Crystal	Symmetry	System	Method	Remark	Result	lab value
monoclinic niobium ruthenium oxide (NbRuO₄)	#14	P = 4 GPa	GGA-PBE	-	total magnetic moment per atom 0.1 μB/atom	-
Ti3Co3GeSi2	P-62m	-0.8% biaxial strain in the (0001) plane	GGA-PBE	-	(0001) out-of-plane strain 0.772 %	-
indium gallium telluride (In₃GaTe₄)	-	2D form, under an in-plane biaxial strain of +1.5%	DFT-LDA	-	ionisation energy 5.6 eV	-
trigonal Al₂AsSb	#156	-	PW91	-	calculated lowest direct band-gap energy E_dir 0.341 eV	-
tetragonal lithium metaborate	#122	-1.5% [001] uniaxial strain, lateral dimensions fixed	GGA-PBEsol	without LO-TO splitting	highest Γ-point phonon frequency 968 cm^-1	-
tetragonal cadmium cobalt oxide (CdCoO₂)	#115	-	GGA-PBEsol	not the ground state	density 6.287 g/cc; average nearest-neighbour interatomic distance 2.001 Å; cell length a 3.407 Å; unit cell dimension c 4.626 Å; mean Co-site bond distance (CN = 4) 1.934 Å	-
trigonal lanthanum scandium selenide (LaScSe₃)	#156	-	GGA-PBEsol	-	formation energy -1.7 eV/atom	-
hexagonal TaSiC₂	#186	-	GGA-PBE	-	formation energy 0.1 eV/atom	-
trigonal Pb₃SSe₂	#164	-	GGA-PBEsol	-	cell length a 4.267 Å; unit cell dimension c 10.45 Å; density 8.180 g/cc; average nearest-neighbour interatomic distance 3.004 Å	-
monoclinic cadmium tungsten molybdenum oxide (Cd₂WMoO₈)	#3	+2.4% axial strain in the [001] direction	HSE	-	calculated lowest direct band-gap energy E_dir 3.883 eV	-
hexagonal Na₂NI	#187	-	DFT-LDA	-	calculated electronic band gap 0.0 eV	-
wurtzite SiGe	#186	-	DFT-LDA	-	calculated electronic band gap 0.4 eV	Si0.5Ge0.5 (alloy, amorphous): optical gap = 1.45 eV (film, hydrogenated a-Si,Ge:H, about 50 at.% Ge, glow discharge, Tauc plot)
orthorhombic tin bismuth selenide (SnBi₂Se₄)	#22	-	GFN1-xTB (tight binding)	-	V/N 25 Å³/atom	-
beta-plumbous fluoride	-	-	DFT-LDA	-	V/N 16 Å³/atom	volume = 17.38 Å³/atom (diffraction)
2H-tungsten(IV) sulfide	#194	(0001) plane strained biaxially by +3%	rVV10	-	V/N 19 Å³/atom	unstrained WS2 (P63/mmc): volume = 17.68 Å³/atom (diffraction)
half-Heusler LuNiSb	F-43m	-	r²SCAN	-	V/N 20 Å³/atom	volume = 20.04 Å³/atom (diffraction)